Simulation summary

With HSE06+D3(BJ), we obtain for a neutral Ti vacancy defect (site 2 of 2) in SnTi₂ZrS₈ (P3m1, no. 156) (periodic cell with 36 atoms) a calculated widest gap near the Fermi level of 1.184 eV and a calculated gap between filled and empty levels of 1.184 eV.
Calculations on a substitutional Cs impurity at the Ba site in BaSO₄ (Pnma, no. 62) (sublattice concentration 1/8) with r²SCAN+rVV10 yield a calculated widest gap near the Fermi level of 6.773 eV and a calculated gap between filled and empty levels of 0.000 eV.
With HSEsol, we obtain for W substituting for Cu (site 1 of 2) in BaCu3O4 (Cmmm) (1 in 12) (remark: doubtful) a calculated widest gap near the Fermi level of 0.618 eV, a net spin moment of the cell of 3 μB and a largest spin moment on one atom of 0.638 μB.
With HSE06 hybrid DFT, we obtain for IrP₂ (P2₁/c, no. 14) a calculated widest gap near the Fermi level of 1.284 eV and a calculated gap between filled and empty levels of 1.284 eV. Experiment gives IrP2 (P21/c) an optical gap of 1.1 eV (300 K, direct).
With DFT-LDA, we obtain for a neutral Nb vacancy in AlNbO4 (F-43m) (24-atom cell) a calculated widest gap near the Fermi level of 3.226 eV and a calculated gap between filled and empty levels of 0.000 eV.
Calculations on a neutral Se vacancy defect (site 1 of 3) in ordered InSe₀.₇₅S₀.₂₅ (P3̄m1, no. 164) (periodic cell with 48 atoms) with HSE06+D3(BJ) yield a calculated widest gap near the Fermi level of 1.121 eV and a calculated gap between filled and empty levels of 1.121 eV.
With DD-RSH-CAM, we obtain for SnHf₂S₄Se₂ (P3̄m1, no. 164) a calculated widest gap near the Fermi level of 1.443 eV and a calculated gap between filled and empty levels of 1.443 eV.
With r²SCANh, we obtain for Zn₃CdS₂Se₂ (P4̄m2, no. 115) a calculated widest gap near the Fermi level of 2.423 eV and a calculated gap between filled and empty levels of 2.423 eV.
With GAM, we obtain for a substitutional Cr impurity at the Mo site in Mo₂CaO₄ (Imma, no. 74) (sublattice concentration 1/8) a calculated widest gap near the Fermi level of 0.400 eV and a calculated gap between filled and empty levels of 0.400 eV.
With HSE06+D3(BJ), we obtain for Ag substituting for Pb in α-PbO (P4/nmm) (6.25% Ag) a calculated widest gap near the Fermi level of 1.595 eV, a calculated gap between filled and empty levels of 1.595 eV, a net spin moment of the cell of 1 μB and a largest spin moment on one atom of 0.431 μB. As measured, undoped PbO (tetragonal alpha-PbO, P4/nmm) has a band gap of 1.9 eV (optical measurement).
Calculations on Lu substituting for Sc in ScInTe3 (Cc) (1 in 6) with PBE0 yield a calculated widest gap near the Fermi level of 1.804 eV and a calculated gap between filled and empty levels of 1.804 eV.
Calculations on a substitutional C impurity at the P site (site 1 of 5) in Ga₇InP₅As₃ (Pm, no. 6) (sublattice concentration 1/10) with r²SCAN+SOC yield a calculated widest gap near the Fermi level of 0.952 eV and a calculated gap between filled and empty levels of 0.000 eV.
Calculations on a neutral Se vacancy in SbSeCl (P21/m) (24-atom cell) with HSE06+D3(BJ) yield a calculated widest gap near the Fermi level of 1.784 eV and a calculated gap between filled and empty levels of 1.784 eV.
Calculations on a neutral Zn vacancy defect in Zn₂HgCdSe₄ (Pmm2, no. 25) (periodic cell with 32 atoms) with HSE06 hybrid DFT yield a calculated widest gap near the Fermi level of 1.369 eV and a calculated gap between filled and empty levels of 0.000 eV.
Calculations on a neutral O vacancy defect (site 2 of 2) in SnBaO₃ (P4/mmm, no. 123) (30-atom simulation cell, -3% equibiaxial strain parallel to (001)) with HSE06@PBE yield a calculated widest gap near the Fermi level of 2.518 eV and a calculated gap between filled and empty levels of 2.518 eV. Measurements on undoped SnBaO3 (cubic perovskite, Pm-3m) find a band gap of 3.0 eV (indirect, approximate).
With r2SCAN meta-GGA, we obtain for a substitutional Ag impurity at the Hg site (site 2 of 2) in Mo₂Hg₂O₇ (P1̄, no. 2) (sublattice concentration 1/8) a calculated widest gap near the Fermi level of 1.059 eV and a calculated gap between filled and empty levels of 0.254 eV.